Computed values

formula, symmetry, case, method, remark, result, lab value
karrooite (magnesium dititanate), -, "Ru_{Ti}, 1/12 substitution", DD-RSH-CAM, -, calculated max. energy gap near E_F 4.196 eV; calculated electronic gap between occupied and empty levels 4.196 eV; net spin magnetisation per cell 2 Bohr magnetons; largest on-site spin moment 1.317 Bohr magnetons, undoped MgTi2O5 (Cmcm): band gap = 3.6 eV (298 K)
Ga4PAs2Sb, "P-42m, no. 111", "O_{i} (q = 0), 32-site supercell", DFT-PBEsol, -, calculated max. energy gap near E_F 0.259 eV; calculated electronic gap between occupied and empty levels 0.259 eV, -
zinc blende mercury(II) selenide, "F-43m, no. 216", "Co_{Hg}, 6.25% Co substitution", HISS, -, calculated max. energy gap near E_F 0.309 eV; calculated electronic gap between occupied and empty levels 0.309 eV; net spin magnetisation per cell 3 Bohr magnetons; largest on-site spin moment 2.666 Bohr magnetons, undoped HgSe (F-43m): band gap = 0.0 eV (zero-gap material)
CdBeO2, "I-42d, no. 122", "N_{O}, 5% N substitution", hybrid DFT (HSE06), -, calculated max. energy gap near E_F 2.015 eV; calculated electronic gap between occupied and empty levels 2.015 eV; net spin magnetisation per cell 1 Bohr magnetons; largest on-site spin moment 0.554 Bohr magnetons, -
MoAl2O6, "P42/mnm, no. 136", "Ta_{Mo}, 1/4 substitution", rMS-RPBEl, -, calculated max. energy gap near E_F 1.182 eV; calculated electronic gap between occupied and empty levels 0.000 eV, -
Ca2H3Br, "P-3m1, no. 164", "V_{Ca} (q = 0), 54-site supercell", DD-r2SCANH, "doubtful: the cell, or its vacuum, may be too small for this result", calculated max. energy gap near E_F 4.496 eV; calculated electronic gap between occupied and empty levels 4.496 eV, -
AuKBr6, "P-1, no. 2", "Cs_{K}, 1/4 substitution", GW (G0W0 from PBE), -, calculated max. energy gap near E_F 2.913 eV; calculated electronic gap between occupied and empty levels 2.913 eV, -
Lu2SiO5 (lutetium monosilicate), "P21/c, no. 14", "Nb_{Lu} (site 2 of 2), 1/8 substitution", HSEsol, -, calculated max. energy gap near E_F 3.137 eV; calculated electronic gap between occupied and empty levels 2.568 eV; net spin magnetisation per cell 2 Bohr magnetons; largest on-site spin moment 1.180 Bohr magnetons, undoped Lu2SiO5 (C2/c): optical gap = 6.6 eV (8 K)
BaZrAs2O8, P-3, "Sn substituting for As, 1 in 6", DFT-PBEsol, -, calculated max. energy gap near E_F 2.706 eV; calculated electronic gap between occupied and empty levels 1.004 eV, -
TlGaO2, C2/m, "Zn substituting for Ga, 1 in 6", hybrid DFT (HSE06), -, calculated max. energy gap near E_F 1.937 eV; calculated electronic gap between occupied and empty levels 0.000 eV, -
Al2BP2As, "P3m1, no. 156", -, DFT-PBEsol, -, calculated max. energy gap near E_F 0.526 eV; calculated electronic gap between occupied and empty levels 0.526 eV, -
Ge7S2Se4Te, "R3m, no. 160", "Cl_{Te}, 1/4 substitution", hybrid DFT (HSE06), -, calculated max. energy gap near E_F 0.537 eV; calculated electronic gap between occupied and empty levels 0.000 eV, -
kyanite (Al2SiO5), -, "Fe_{Si} (site 2 of 2), 1/4 substitution", r2SCANh, -, calculated max. energy gap near E_F 2.885 eV; calculated electronic gap between occupied and empty levels 1.509 eV; net spin magnetisation per cell 4 Bohr magnetons; largest on-site spin moment 3.397 Bohr magnetons, "undoped Al2SiO5 (kyanite, P-1): band gap = 9.4 eV (300 K, normal-incidence specular reflectance)"
Sn2GeSi2, "P1, no. 1", -, hybrid DFT (HSE06), -, calculated max. energy gap near E_F 0.785 eV; calculated electronic gap between occupied and empty levels 0.785 eV, -
Ba2Nb2O7, C2/m, -, hybrid DFT (HSE06), -, calculated max. energy gap near E_F 5.847 eV; calculated electronic gap between occupied and empty levels 5.847 eV, -
delafossite copper(I) gallium oxide, "R-3m, no. 166", "Bi_{Ga}, 14.3% Bi substitution", Hartree-Fock+SOC, -, calculated max. energy gap near E_F 10.10 eV; calculated electronic gap between occupied and empty levels 10.10 eV, "undoped CuGaO2 (R-3m): band gap = 2.55 eV (powder, optical absorption)"